DFT results

Crystal, Symmetry, Case, Method, Remark, Result, lab value
ordered WGe₀.₅Si₁.₅, "Cmmm, #65", "neutral silicon vacancy (next to 2 Ge, 3 Si and 5 W), 24-atom simulation cell, with respect to the elemental phases", PBE, doubtful: it includes the strain energy of another functional's geometry, ΔEf 2.04 eV, -
AlInO₃, "R3c, #161", -, LDA, -, atomic volume 9.9 Å^3/atom, -
Mo2S3Se, Pmm2, "Te substituting for Se, 1 in 4", HSE06, -, calculated largest eigenvalue gap in the neighborhood of the Fermi level 1.233 eV; calculated HOMO-LUMO energy gap ΔEHL 1.233 eV, "Mo2S3Se (alloy, P63/mmc): optical gap 1.79 eV (1 layer, photoluminescence)"
niobium, -, "(111) slab, film 17.9 angstroms in thickness", r2SCAN, doubtful: it includes the strain energy of another functional's geometry, specific surface energy 2.56 J/m², "Nb (Im-3m): mean surface energy 2.21 J/m² (at melting point, in vacuum, zero creep)"
P₈Th₃Y, "Pm, #6", "selenium-on-phosphorus substitution (site 7 of 8), 1 in every 16 substituted", r2SCAN, -, density of electronic states g(E) within roughly 0.4 eV on either side of the Fermi level 0.233 states/eV per atom, -
Fe₃Ni₂, "Fmmm, #69", "(010) slab, film 5.7 angstroms in thickness", PBE, -, calculated band gap 0.00 eV, -
Al₈AsP₃Sb₄, "I4̄m2, #119", -, PBEsol, -, mass per unit volume 3.628 g/cc; mean nearest-neighbour distance 2.476 Å; cell parameter a 8.252 Å; c 11.71 Å; mean bond length at the As site for 4-fold coordination 2.488 Å; mean bond length at the P site for 4-fold coordination 2.429 Å, -
Co₆Pd, "C2/m, #12", "(100) slab, film 11.7 angstroms in thickness", PW91, -, density of electronic states g(E) within roughly 0.2 eV on either side of the Fermi level 1.153 states/eV per atom; degree of spin polarisation around EF -77.00 %; maximum local spin moment 2.028 μ_B, -
C₂SiZr, "P6₃mc, #186", -, HSE06, -, calculated lowest direct band-gap energy E_dir 1.618 eV, -
BrClGaNiS₂, -, nanosheet, PBEsol, doubtful, work function φ 5.54 eV, -
monoclinic Y2O3, C2/m, "(100) surface, 18.2 Å film", PBEsol, -, mean nearest-neighbour distance 2.213 Å; film thickness (nucleus to nucleus) 17.05 Å; minimum interatomic distance 2.159 Å, -
MoPtTe₈W₂, "Pm, #6", -, r²SCAN+D3(BJ), -, atomic volume 25.9 Å^3/atom, -
beta-silicon nitride, -, "sulfur-on-nitrogen substitution (site 1 of 2), 1 in every 24 substituted", PBEsol, -, substitution energy 5.54 eV, -
ClKO₃ phase II, "R3m, #160", "(112̄0) slab, film 8.6 angstroms in thickness", PBEsol, -, E_vac − E_CBM 1.14 eV, -
Heusler Ag₂LiSn, "Fm3̄m, #225", -, PBE, -, density of electronic states g(E) within roughly 0.4 eV on either side of the Fermi level 0.214 states/eV per atom, -
Ge₂SbScSe₅, "P3m1, #156", -, r2SCAN, -, direction-averaged hole mass mh (harmonic mean) 0.491 m₀, -
InN₄ScY₂, "I4̄m2, #119", "silicon-on-nitrogen substitution (next to 1 In, 2 Sc and 3 Y), 1 in every 16 substituted", LDA, doubtful: it includes the strain energy of another functional's geometry, substitution energy 6.07 eV, -
CaF₄Mg, "P4/mmm, #123", -, PBE, -, calculated band gap 6.41 eV, -
S₄Se₂W₃, "Cm, #8", "nanosheet, 2-layer", PBE+D3(BJ), -, cleaving energy 0.60 J/m², -
ruthenium, -, "(0001) slab, film 10.6 angstroms in thickness", LDA (VWN)+SOC, -, density of electronic states g(E) within roughly 0.2 eV on either side of the Fermi level 1.136 states/eV per atom, -
α-molybdenum disilicide, "I4/mmm, #139", -, PBEsol, -, cell parameter a 3.192 Å; c 7.825 Å; mass per unit volume 6.338 g/cc; mean nearest-neighbour distance 2.588 Å; minimum interatomic distance 2.582 Å, "a = 3.202, c = 7.843 Å (α, tetragonal), density 6.3 g/cm³ (C11b)"
Ga5P2As2Sb, I-4m2, -, PET-OMat-S (machine-learned potential), -, bulk modulus K 60 GPa, -
Mo₄Ti, "Fmmm, #69", -, PET-OMAD-S (machine-learned potential), -, atomic volume 15.3 Å^3/atom, -
MnNiTe₂, "R3̄m, #166", -, PBEsol, -, enthalpy of formation 0.03 eV per atom, -